Computed values

When a (010) film of Rb2AgNbS4 (about 14 Å thick, with Te for the outermost S) is calculated with HSE06 hybrid DFT, the calculated band-gap energy is 2.00 eV.
When the (100) surface of Cs2TiClBr5 (space group I4mm) (11.2 Å film) is calculated with GGA-PBEsol, the calculated band-gap energy is 1.40 eV.
We ran HISS on Ba2ZnAsSb (space group P21/m, no. 11) and found that its calculated band-gap energy is 1.12 eV.
When ZnAlSbTe (space group Cm, no. 8) is calculated with DD-RSH-CAM, the calculated band-gap energy is 2.09 eV.
When the (010) surface of Y2Fe2CSn2 (space group C2/m) (10.1 Å film) is calculated with HSE06 hybrid DFT, the calculated band-gap energy is 0.00 eV.
We ran PBEsol+DMFT on the (110) face of Ir8Pd (space group I4/mmm, no. 139) (11.5 Å slab) and found that its calculated band-gap energy is 0.00 eV.
We ran GGA-PBEsol on CrAlF6 (space group R-3, no. 148) and found that its calculated band-gap energy is 1.98 eV.
In the lab, MnSe (F-43m) shows a band gap of 3.4 eV (film). When beta-MnSe is calculated with HSE06 hybrid DFT, the calculated band-gap energy is 1.61 eV.
We ran r²SCAN+D3(BJ) on TiCl2I (space group Cmcm) (remark: doubtful: the cell's symmetry or starting geometry may have kept it from a lower structure) and found that its calculated band-gap energy is 0.00 eV.
When the (100) face of Sr2Au2Sb (space group Immm, no. 71) (11.4 Å slab) is calculated with r²SCAN+SOC, the calculated band-gap energy is 0.00 eV.
We ran HSE06 hybrid DFT on the (001) face of NbWMo2C2 (space group P21, no. 4) (18.2 Å slab) and found that its calculated band-gap energy is 0.00 eV.
In experiments on bulk BiMnO3 (monoclinic distorted perovskite, C2/c), the band gap is 0.9 eV (powder, soft X-ray emission and absorption). When the (001) face of GdFeO3-type BiMnO3 (5.4 Å slab) is calculated with r²SCAN+rVV10, the calculated band-gap energy is 0.41 eV.
When Zr3GaO (space group Cmcm, no. 63) is calculated with HISS, the calculated band-gap energy is 0.00 eV.
We ran DFT-LDA on Y3Pd2Ga3Ge (space group P-62m, no. 189) and found that its calculated band-gap energy is 0.00 eV.
When the (010) face of HfVO4 (space group P21/c, no. 14) (7.7 Å slab) is calculated with HISS, the calculated band-gap energy is 1.99 eV.
We ran r2SCAN meta-GGA on SrCu2O3 (space group P2/m, no. 10) and found that its calculated band-gap energy is 0.00 eV.